Computed values

With hybrid DFT (HSE06), we obtain for an Ag dopant on an Au site in CuAu$_{2}$ (No. 139) (1/18 substitution) a density of states within about 0.4 eV of the Fermi energy of 0.233 states/eV per atom.
Calculations on a neutral Au vacancy (next to 3 P) in ordered SrAuP$_{0.5}$As$_{0.5}$ (No. 187) (24-atom host supercell) with revTPSS yield a calculated E$_{gap}$ (HOMO-LUMO) of 0.000 eV.
Calculations on a neutral Cu vacancy (site 1 of 4) in In$_{3}$Cu$_{8}$Mg (No. 156) (36-atom cell, chemical potentials of the pure elements) with r²SCAN+SOC (remark: doubtful: it includes the strain energy of another functional's geometry) yield a defect formation energy of 0.93 eV.
Calculations on CaMg2Y3 (P4/mmm) with PET-OMAD-S (machine-learned potential) yield a lowest zone-center optical phonon frequency (negative if imaginary) of 69.03 cm-1.
With DFT-PBEsol, we obtain for the (010) face of OsLi$_{3}$O$_{4}$ (No. 12) (t$_{film}$ = 5.8 Å) (remark: not the ground state; doubtful: the cell isn't fully relaxed) a surface energy γ of 1.22 J m-2.
Calculations on a neutral Al vacancy in ordered In$_{0.6}$Al$_{0.4}$N (No. 119) (50-atom host supercell) with TASK yield a cell spin magnetic moment of 3 μB and a maximum local spin moment of 0.483 μB.
Calculations on the (110) surface of CaSc4Ga5 (P4/mmm) (4.8 Å film) with r²SCAN-L yield a density of states within about 0.2 eV of the Fermi energy of 0.662 states/eV per atom.
Calculations on the (110) face of AlSc$_{2}$Y (No. 99) (t$_{film}$ = 9.4 Å) with DFT (r2SCAN) yield a surface energy γ of 1.12 J m-2.
Calculations on a neutral Mg-on-Si antisite in a sheet of MgSnSi2O6 (30-atom cell) with DFT-PBEsol (remark: doubtful) yield an E$_{vac}$ − E$_{CBM}$ of 4.53 eV.
With hybrid DFT (HSE06), we obtain for a film, in (001) orientation, of Al$_{4}$MoTi (approximately 12 Å in thickness, {001}-oriented in the parent tetragonal frame, nickel in place of the outermost titanium) a work function φ of 4.15 eV.
With hybrid DFT (HSE06), we obtain for β-Ni$_{2}$P$_{2}$O$_{7}$ (remark: not the ground state) an atomic volume of 10.5 Å3/atom. When Ni2P2O7 (P21/c) is measured, the volume is 10.68 Å³/atom (diffraction).
With AM05, we obtain for Au substituting for Rh in Y2IrRh (P4/mmm) (1 in 8) (remark: doubtful: it includes the strain energy of another functional's geometry) an energy of substitution of -0.10 eV.
With HSE06+D3(BJ), we obtain for a two-dimensional (2D) nanosheet of ordered BiOBr$_{0.5}$I$_{0.5}$ (No. 99) (2L) a calculated bandgap energy of 2.26 eV. In the lab, bulk BiOBr0.5I0.5 (alloy, P4/nmm) shows a band gap of 1.86 eV (optical absorption edge).
Calculations on neutral Mo on the W site (site 2 of 3) in Mo$_{5}$W$_{7}$ (No. 65) (Mo-rich case, periodic cell with 24 atoms) with r²SCAN+SOC (remark: doubtful: it includes the strain energy of another functional's geometry) yield a defect formation energy of 0.01 eV.
Calculations on the (10-11) face of Hf$_{3}$N$_{2}$ (No. 167) (t$_{film}$ = 9.1 Å) with DFT (LDA) yield a density of states within about 0.2 eV of the Fermi energy of 0.511 states/eV per atom.
Calculations on a neutral Co vacancy in AlCoIrTi (No. 99) (32-atom host supercell) with HISS yield a spin polarization P close to the Fermi level of 79.64 % and a maximum local spin moment of 1.645 μB.
Calculations on a Na dopant on a Pt site in tetragonal PtS (1/16 substitution) with optB88-vdW (remark: doubtful: it includes the strain energy of another functional's geometry) yield an energy of substitution of -0.54 eV.
With DFT (r2SCAN), we obtain for a Pd dopant on a Pt site (site 1 of 5) in ZnPt$_{14}$V (No. 123) (1/28 substitution) a density of states within about 0.4 eV of the Fermi energy of 1.026 states/eV per atom.
With DFT (LDA), we obtain for a neutral In vacancy (site 6 of 6) in In$_{6}$N$_{3}$PAs$_{2}$ (No. 8) (36-atom host supercell) a calculated E$_{gap}$ (HOMO-LUMO) of 0.000 eV.
With HISS, we obtain for neutral Fe on the Co site in CoFeLaB$_{2}$ (No. 119) (25-atom host supercell) a density of states within about 0.4 eV of the Fermi energy of 0.324 states/eV per atom.
With hybrid DFT (HSE06), we obtain for InCuHfSe3 (Cmcm) a calculated maximum bandgap in the neighbourhood of the Fermi energy of 1.138 eV and a calculated E$_{gap}$ (HOMO-LUMO) of 1.138 eV.
Calculations on Pt$_{7}$CaBa$_{2}$B$_{2}$ (No. 12) with rev-vdW-DF2 yield a density of states within about 0.4 eV of the Fermi energy of 0.242 states/eV per atom.
With DFT (r2SCAN), we obtain for a Hg dopant on an Al site in AlYO$_{3}$ perovskite (1/8 substitution) an energy of substitution of 10.80 eV.
Calculations on the (11-20) face of Lu$_{2}$O$_{2}$Se (No. 164) (t$_{film}$ = 5.6 Å) with hybrid DFT (HSE06) yield an E$_{vac}$ − E$_{CBM}$ of 2.26 eV.